Pb3SnSe4 in P4/mmm by r2SCAN → V/N 29.0 Å³ per atom
Ru2IrZn6Pd3 in Cmmm by r2SCAN → crystal density 11.22 g/cc, avg. NN distance rNN 2.587 Å, a-axis length 4.251 Å, lattice parameter b 12.75 Å, unit cell dimension c 6.041 Å, average distance d_avg from Ir to the 8 nearest atoms 2.586 Å
TaPd2Al in P4/mmm, ε_biax = +1% in the (001) plane by PET-OMat-S (machine-learned potential) → energy difference ΔE with respect to the unstrained lattice 2.267 meV per atom, average in-plane stress (σxx + σyy)/2 (tensile > 0) 2.365 GPa
LaNbO4 in Cmc21 by r2SCAN → V/N 13.7 Å³ per atom; vs measured: LaNbO4 (C2/c): volume 13.95 Å³/atom (diffraction)
Mg2SCl2 in R-3m by r2SCAN+D3(BJ) (remark: without LO-TO splitting) → maximum zone-center phonon frequency (no LO-TO splitting) 393 cm⁻¹
Cs2Ga2Bi2O in C2/m by revPBE0 → calculated bandgap energy 1.28 eV
Cr2MoRh6Pt3 in C2/m by r2SCAN → magnetization M 0.41 Bohr magnetons per atom
Mg3Hf2ZrIr3In3 in Imm2 by HSE06 → crystal density 11.29 g/cc, avg. NN distance rNN 2.836 Å, a-axis length 4.642 Å, lattice parameter b 13.93 Å, unit cell dimension c 6.565 Å, average distance d_avg from Zr to the 8 nearest atoms 2.850 Å
LaY2Au2Zn in I4mm by r2SCAN → density of states N(E) averaged over approximately EF ± 0.4 eV 0.693 states/eV per atom, ω_max(Γ) of the simulation cell 166.1 cm⁻¹, mixing enthalpy with respect to P4/mmm Y3Au2Zn and P4/mmm La3Au2Zn 20.11 meV per atom
Na2SiTeO6 in R3 by PBEsol → Hill-averaged shear modulus GH 50.15 GPa, Young's modulus E in the Hill approximation 127.6 GPa, second-order elastic constant C11 256.1 GPa, second-order elastic constant C12 98.94 GPa, second-order elastic constant C13 27.10 GPa
NiIr2 in P-3m1 by PBEsol → bulk modulus B 333 GPa
In2SbAlAs4 in R3m by PBEsol → V/N 27.6 Å³ per atom